First-principles data

GaLiGeSe$_4$ in I$\bar{4}$ by DFT-HSE06 → calculated band gap 2.8 eV
Hg3TeS2 in Cc by HSEsol (remark: without spin-orbit coupling) → calculated band gap 0.1 eV
W$_8$O$_{25}$ in P$\bar{4}$ by DFT-HSE06 → calculated band gap 3.5 eV
Ga$_2$BeO$_4$ in Pnma by DD-r2SCANH with spin-orbit coupling → calculated band gap 6.9 eV
Cs2Mg3O4 in Ibam by DFT-HSE06 → calculated band gap 4.8 eV
BiAgW$_2$Nb$_4$ in Cmcm by DFT-r2SCAN → calculated band gap 0.0 eV
K6PdPt(HSO3)2(SO3)2Cl4 in P1, start: r²SCAN by GW (G₀W₀@r2SCAN) → calculated band gap 5.1 eV
La4Nd2O9 in C2/m by DFT-r2SCAN (remark: 4f levels left out) → calculated band gap 4.2 eV
TaHf$_4$ScO$_{12}$ in P2$_1$ by DFT-HSE06 → calculated band gap 5.2 eV
α-PbO2-type SnO$_2$ in Pbcn by DFT-HSE06 → calculated band gap 3.2 eV [measured: SnO2 (Pbcn): band gap = 3.74 eV (film, optical transmission)]
GaBeZnPN$_4$ in Pc by DFT-HSE06 → calculated band gap 5.2 eV
Nd$_2$O$_2$Te in I4/mmm by DFT-HSE06 (remark: 4f levels left out) → calculated band gap 2.3 eV
GaMg$_{14}$NaS$_{16}$ in I4/mmm by DFT-HSE06 → calculated band gap 2.8 eV
SnBa$_3$P$_3$ in P2$_1$/c by DFT-HSE06 → calculated band gap 1.4 eV
MoK$_2$O$_4$ in C2/m by DFT-HSE06 → calculated band gap 5.9 eV
ThBaO$_3$ in Pnma by DFT-r2SCAN → calculated band gap 4.7 eV